Simulation summary

Crystal; Symmetry; Method; Remark; Highest phonon wavenumber at q = 0 (without LO–TO splitting) [cm^-1]; measured
ordered Si0.5Ge0.5; Pmma; Tersoff (force field); without LO-TO splitting; 511; Si0.5Ge0.5 (diamond-type random alloy, Fd-3m): highest zone-centre phonon = 490 cm⁻¹ (film, 300 K, Raman scattering)
MgSiTa2O8; P2; DFT (PBEsol); without LO-TO splitting; 855; -
Ga5SbAs4; R3m; GFN1-xTB (tight binding); without LO-TO splitting; 243; -
SnPbSSe; Pm; DFT-LDA; without LO-TO splitting; 252; -